Calculated properties

PdPt3 in Pmmm by DFT-PBEsol => average volume per atom 15 Å3/atom
trigonal LiInS₂ in P3m1 by GW (G₀W₀@PBE) => computed min. direct gap 1.950 eV; vs measured: LiInS2 (Pna21): band gap 3.6 eV
rhombohedral ScBi₂FeO₆ in R3, biaxial ε∥ = +2.25%, (0001) plane by PET-OMat-S (machine-learned potential) (remark: not the ground state) => average volume per atom 14 Å3/atom
orthorhombic Al₄PAs₃ in Pmm2, +2.25% biaxial strain in (001), no Poisson relaxation by DFT (r2SCAN) => hole conductivity effective mass (directional harmonic mean) 0.274 m₀, strain energy 12.12 meV per atom, average in-plane stress (tensile positive) 3.716 GPa
SnGeS2 in Pmn21 by rev-vdW-DF2 => hole conductivity effective mass (directional harmonic mean) 0.317 m₀
monoclinic TaVO₅ in P2/m by SevenNet-l3i5+D3(BJ) (machine-learned potential) => average volume per atom 13 Å3/atom; vs measured: TaVO5 (Pnma): volume 16.19 Å³/atom (diffraction)
CuAu-I AlInAs₂, biaxial ε∥ = +1.2%, (001) plane by DFT-PBEsol => a 4.208 Å, c-axis lattice parameter 5.796 Å, theoretical density 4.719 g/cm^3, average nearest-neighbor distance 2.522 Å, shortest center-to-vertex distance in the As coordination polyhedron 2.487 Å, longest As–neighbour distance in the first coordination sphere 2.626 Å
AlB5N6 in Amm2 by DFT (LDA) => computed min. direct gap 2.869 eV
hexagonal TaZrN₂ in P6̄ by PET-MAD-S 1.6 (machine-learned potential) => frequency of the lowest Γ-point optical mode (negative values denote imaginary frequencies) 147.6 cm⁻¹
hexagonal V₂NbN₃ in P6̄, +2.25% biaxial strain in (0001), no Poisson relaxation by DFT (r2SCAN) => strain energy 22.17 meV per atom, average in-plane stress (tensile positive) 15.31 GPa
monoclinic TaNb₅C₃N₃ in Cm by DFT-PBEsol => average volume per atom 11 Å3/atom
VSnS₄, ultrathin sheet, fixed VSnSe₄ cell by DFT-PBE (remark: doubtful) => spin polarisation of the electronic states near the Fermi level 68.71 %, maximum local spin moment 0.771 μB
tetragonal RuFe₄B₂Si in I4/mcm by DFT-PBE => average volume per atom 10 Å3/atom
RuPdNi2Ge4 in Pm, +1.5% biaxial strain in the (100) plane by DFT (LDA) => DOS within ~0.2 eV of EF 0.418 states/eV per atom
W6Ag in Fmmm, -1.6% biaxial strain in the (100) plane by PET-OMAD-S (machine-learned potential) => average volume per atom 16 Å3/atom
SnSe₂, ultrathin sheet, fixed SnS₂ cell by DFT-PBE => average nearest-neighbor distance 2.696 Å, thickness between the outermost atoms 3.293 Å, average distance from the Se site to its 3 nearest neighbors 2.696 Å